hexagonal ScLa7 (P-6m2) by PBEsol => atomic volume 32.9 Å3/atom
monoclinic ordered Sc0.5In0.5N (C2/m) by PBEsol => atomic volume 11.9 Å3/atom
Sr3P4 (Fdd2) by PBEsol => atomic volume 25.2 Å3/atom; vs experimental value: volume = 25.90 Å³/atom (diffraction)
Sc2O3 (R3m) by rigid-ion Morse (force field) => atomic volume 12.7 Å3/atom; vs experimental value: Sc2O3 (Ia-3): volume = 11.80 Å³/atom (diffraction)
rhombohedral HgPbTe2 (R3m) by r2SCAN+D3(BJ) => atomic volume 38.3 Å3/atom
monoclinic PdPtGeSi (P21/m) by PBEsol => atomic volume 15.3 Å3/atom
orthorhombic Ti3HfS7O (Amm2) by PBE => atomic volume 19.6 Å3/atom
tetragonal bismuth oxybromide by MACE-MPA-0+D3(BJ) (machine-learned potential) => atomic volume 20.6 Å3/atom; vs experimental value: volume = 20.64 Å³/atom (diffraction)
InAlO3 (Cm) by SevenNet-0 (machine-learned potential) => atomic volume 11.8 Å3/atom
monoclinic GaInO3 (Cm) by PBE => atomic volume 12.7 Å3/atom; vs experimental value: GaInO3 (P63/mmc): volume = 11.42 Å³/atom (diffraction)
monoclinic Pb3SnSi4C5Ge3 (Pm) by r2SCAN => atomic volume 18.0 Å3/atom
wurtzite Si0.5Ge0.5 (P63mc) by Tersoff (force field) => atomic volume 21.3 Å3/atom
trigonal Mg3HgS2Te2 (P3m1) by PET-OMat-S+D3(BJ) (machine-learned potential) => atomic volume 27.8 Å3/atom
alpha-cristobalite silica (P41212) by PET-MAD-S 1.6 (machine-learned potential) => atomic volume 14.4 Å3/atom; vs experimental value: volume = 14.36 Å³/atom (301 K, diffraction)
cubic germanium telluride by PBE => atomic volume 27.2 Å3/atom; vs experimental value: volume = 26.81 Å³/atom (diffraction)
cubic ordered Mg0.75Hg0.25Te (P-43m) by PBEsol => atomic volume 33.6 Å3/atom